Ga3ScO6 (R3) was studied in PBE, where its mean atomic volume equals 10.6 Å³/atom.

Within MACE-MPA-0 (machine-learned potential), YGaN2 (P3m1) is found to have a mean atomic volume of 12.2 Å³/atom.

Pb₂Si₃C₅ (C2) was studied in PBE, where its mean atomic volume equals 13.2 Å³/atom.

Within PBE, MgZn₂O₃ (P3m1) is found to have a mean atomic volume of 12.3 Å³/atom.

InGaAl4As6 (C222) was studied in r2SCAN, where its mean atomic volume equals 23.7 Å³/atom.

K₅AuO₂I₂ (Pbam) was studied in WC, where its mean atomic volume equals 27.3 Å³/atom. Experiment gives it a volume of 27.84 Å³/atom (diffraction).

Within rigid-ion Morse (force field), ordered Ba₀.₅Sr₀.₅TiO₃ (R3m) (-0.8% (0001) biaxial strain) (remark: doubtful) is found to have a mean atomic volume of 12.3 Å³/atom.

Within LDA, NaCdHBr₂ (Pmmm) (under 5 GPa pressure) is found to have a mean atomic volume of 19.0 Å³/atom.

zinc-blende ZnS (F-43m) was studied in MACE-MPA-0 (machine-learned potential), where its mean atomic volume equals 20.2 Å³/atom. In the lab, it shows a volume of 19.09 Å³/atom (diffraction).

Within PBE, MnFe₂Pt₂Ni₇ (Pmmm) (+1% [001] uniaxial strain) is found to have a mean atomic volume of 12.2 Å³/atom.

Within rigid-ion Morse (force field), BaSr₂Ti₃O₉ (P-3m1) (-0.5% (0001) biaxial strain) is found to have a mean atomic volume of 12.2 Å³/atom.

Within r2SCAN, GeHfO₄ (P6₃mc) is found to have a mean atomic volume of 25.2 Å³/atom. As measured, GeHfO4 (I41/a) has a volume of 10.34 Å³/atom (diffraction).